Simulation summary

[GGA-PBEsol] MoAl2 (I4/mmm): cell volume per atom = 15.1 Å³/atom
[vdW-DF-cx] Pt4S3Se3Te2 (Pm, no. 6): density of states within about 0.4 eV of the Fermi energy = 0.263 states/eV per atom
[r2SCAN meta-GGA] BaSr2Sn3O9 (P4/mmm, no. 123), +2.4% strain applied along the [110] axis: cell parameter a = 4.126 Å, cell length c = 12.21 Å, density = 6.495 g/cm3, average nearest-neighbour interatomic distance = 2.211 Å, distance from strontium to the closest atom in its first coordination shell = 2.871 Å, distance from strontium to the furthest atom in its first coordination sphere = 2.961 Å
[MS2] body-centered cubic elemental silver: density of states within about 0.2 eV of the Fermi energy = 0.279 states/eV per atom, mean magnitude of the group velocity on the Fermi surface = 13.78 10⁵ m/s
[DFT-LDA] molybdenum ditelluride, 2D sheet (remark: without LO-TO splitting): highest phonon wavenumber at q = 0 (without LO–TO splitting) = 294 cm^-1
[DFT-LDA] titanium trialuminide (I4/mmm, no. 139), with the lattice vectors of VAl3: density of states within about 0.2 eV of the Fermi energy = 0.430 states/eV per atom, mean magnitude of the group velocity on the Fermi surface = 4.534 10⁵ m/s
[PBEsol+D3(BJ)] alpha-cristobalite silicon dioxide: cell volume per atom = 12.0 Å³/atom; vs measured: volume = 14.27 Å³/atom (296 K, diffraction)
[GW (G₀W₀@PBE)] tetragonal perovskite PTO, -0.8% strain applied along the [001] axis (remark: doubtful: the step to a band edge, which was taken from another method's bands, may not hold here): calculated energy gap = 3.78 eV
[r2SCAN meta-GGA] germanium antimonide (Fm-3m, no. 225), +2% (001) biaxial strain: cell volume per atom = 24.9 Å³/atom
[GFN1-xTB (tight binding)] B4NPAs2 (R3m): lowest q = 0 optical phonon frequency ν_opt (minus sign if imaginary) = 110.0 cm^-1
[PET-OMAD-S+D3(BJ) (machine-learned potential)] Se2S (C2, no. 5), -3% equibiaxial strain in (001), other strain components zero (remark: doubtful: it relaxed to a cell whose proportions differ from the given one's by over 8%): strain energy E_s = 8.306 meV per atom, average in-plane stress (tensile positive) = -2.369 GPa
[GGA-PBEsol] A15 triniobium aluminide (Pm-3n, no. 223), -2% (001) biaxial strain: density = 7.638 g/cm3, average nearest-neighbour interatomic distance = 2.586 Å, distance from niobium to the closest atom in its first coordination shell = 2.445 Å, distance from niobium to the furthest atom in its first coordination sphere = 3.198 Å, ε_zz (z normal to the (001) plane) = 2.019 %; vs measured: unstrained Nb3Al (A15, Pm-3n): density = 7.3 g/cm³
[r2SCAN meta-GGA] Hf2TiCrN4 (P2/m): formation energy from the elements = -1.58 eV/atom
[GGA-PBEsol] zinc germanium nitride (R3m, no. 160), -2% strain applied along the [0001] axis: cell parameter a = 3.197 Å, cell length c = 15.44 Å, density = 6.050 g/cm3, average nearest-neighbour interatomic distance = 1.868 Å, distance from nitrogen to the furthest atom in its first coordination sphere = 2.049 Å, average Poisson strain = 0.445 %
[r2SCAN meta-GGA] TaTiWMo (Pmmn, no. 59), +3% strain applied along the [100] axis: density of states within about 0.2 eV of the Fermi energy = 0.938 states/eV per atom, strain energy E_s = 8.318 meV per atom, stress along the uniaxial loading direction (positive for tension) = 5.838 GPa
[r2SCAN meta-GGA] W2SiGe (Pmmm, no. 47): cell volume per atom = 14.9 Å³/atom